First-principles data

compound & symmetry & system & functional & remark & magnetic moment [μB/atom] & experiment \\
\hline
ZnFe2O4 & Imma & - & DFT-r2SCAN & - & 0.0 & - \\
AmO$_2$ & P4$_2$/mnm & - & AM05+U & - & 1.7 & - \\
Fe$_2$Co$_7$ & P-62m & - & DFT-PBEsol & - & 1.7 & - \\
PuRu$_2$Si$_2$ & Fmmm & biaxially strained by +3.6% in the (001) plane & DFT-PBEsol & not the ground state & 0.0 & - \\
TiVS3Se & Pm & - & rVV10 & - & 0.2 & - \\
Fe$_8$Pt$_6$CoPd & P-1 & pressure: 10 GPa & DFT-HSE06 & - & 1.9 & - \\
LuNi$_7$O$_{12}$ & Im-3 & - & N12 & - & 0.1 & - \\
WPt$_2$Co & Cmcm & - & DFT (LDA) & - & 0.1 & - \\
CsNiIrCl6 & P312 & - & DFT (LDA) & - & 0.2 & - \\
Sc3CoPt2 & P4/mmm & - & DFT (LDA) & - & 0.0 & - \\
Cs$_4$TiVF$_{10}$ & C2/m & constrained to the Rb$_4$TiVF$_{10}$ lattice & DFT-HSE06 & - & 0.2 & - \\
Co$_2$Fe$_2$PtNi$_3$ & I4mm & - & DFT-r2SCAN & - & 1.5 & - \\
FeV$_2$TeSe$_5$ & Cm & - & r2SCAN+rVV10 & doubtful & 0.2 & - \\
Mg$_2$Sc$_2$Co & I4/mmm & pressure: 2 GPa & DFT-PBEsol & doubtful: the k-mesh, or the interpolation on it, may be too coarse & 0.1 & - \\
Cr2AlInSe6 & Cm & spins ferromagnetic & rev-vdW-DF2 & - & 0.6 & - \\
Ba$_3$NiNb$_2$O$_9$ & P-3m1 & uniaxial strain ε = -1.5% along [11-20] & BEEF-vdW & - & 0.1 & unstrained Ba3NiNb2O9 (P-3m1): saturation moment per atom 0.1467 μB (polycrystal, in a saturating field, 1.4 K, high-field DC magnetization) \\